DFT results

- InGaAl4P6 in #156, neutral vacancy on the P sublattice (site 6 of 6), 36-atom cell: HSE06 hybrid DFT calculated widest gap near the Fermi level 0.300 eV, calculated gap between filled and empty levels 0.000 eV, largest spin moment on one atom 0.069 μB
- GaAl2P2Sb in #44: HSE12 calculated widest gap near the Fermi level 1.684 eV, calculated gap between filled and empty levels 1.684 eV
- BeZnS2 in #115, Te-on-S substitution, 1 in 16: HSE06 hybrid DFT calculated widest gap near the Fermi level 3.503 eV, calculated gap between filled and empty levels 3.503 eV
- Rb2KTlI4 in #10, neutral antisite K on the Rb sublattice (site 1 of 2), 32-atom cell: r2SCAN meta-GGA calculated widest gap near the Fermi level 3.889 eV, calculated gap between filled and empty levels 3.889 eV
- C-type scandium oxide, W-on-Sc substitution (site 1 of 2), 1 in 16: AM05 calculated widest gap near the Fermi level 2.927 eV, calculated gap between filled and empty levels 0.508 eV; vs lab value: undoped Sc2O3 (Ia-3): band gap 6.0 eV (approximate)
- In3Al3P2As4 in #21, S-on-As substitution, 6.25% S: mBEEF calculated widest gap near the Fermi level 1.556 eV, calculated gap between filled and empty levels 0.000 eV
- Li6S2Se in C2/m, As substituting for S, 1 in 8: DFT (PBEsol) calculated widest gap near the Fermi level 2.196 eV, calculated gap between filled and empty levels 0.000 eV
- CdZn3S3Te in Cm, Bi substituting for S (site 3 of 3), 1 in 12: HSE06 hybrid DFT calculated widest gap near the Fermi level 0.777 eV, calculated gap between filled and empty levels 0.000 eV
- lutetium pyrosilicate (Lu2Si2O7) in #12, Re-on-Si substitution, 1 in 6: HSE03 calculated widest gap near the Fermi level 2.919 eV, calculated gap between filled and empty levels 1.887 eV, net spin moment of the cell 1 μB, largest spin moment on one atom 0.516 μB; vs lab value: undoped Lu2Si2O7 (C2/m): optical gap 7.15 eV (10 K, exciton peak in synchrotron VUV luminescence excitation)
- Ba2LaRuO6 in #2, Mn-on-Ru substitution, 1 in 4: HSE06 hybrid DFT (remark: not the ground state) calculated widest gap near the Fermi level 0.698 eV, calculated gap between filled and empty levels 0.360 eV, net spin moment of the cell 11 μB, largest spin moment on one atom 2.836 μB
- Bi4As2S3 in #164, Te-on-S substitution (3-fold site), 1 in 12: SOGGA calculated widest gap near the Fermi level 0.324 eV, calculated gap between filled and empty levels 0.324 eV
- ordered Hf0.5Zr0.5STe, two-dimensional (2D) nanosheet: mBEEF calculated widest gap near the Fermi level 0.254 eV, calculated gap between filled and empty levels 0.254 eV